{"compound": "ZrS₂Br₂", "system": "Sb_S (site 1 of 2) in a sheet, 25% Sb-doped", "method": "PBEsol", "net magnetic moment of the simulation cell (spin only) [μB]": 1, "max. atomic spin moment ms [μB]": 0.169}
{"compound": "K₃Rb₅Pd₄S₄Se₄", "space_group": "P1", "method": "PBEsol", "heat of formation [eV atom⁻¹]": -0.9}
{"compound": "thortveitite-type indium pyrosilicate", "method": "PBEsol", "volume per atom [Å3/atom]": 12, "expt.": "volume = 11.89 Å³/atom (300 K, diffraction)"}
{"compound": "AsP₃", "space_group": "R3m", "method": "rVV10", "lattice parameter along the a axis [Å]": 3.447, "length of lattice vector c [Å]": 25.83}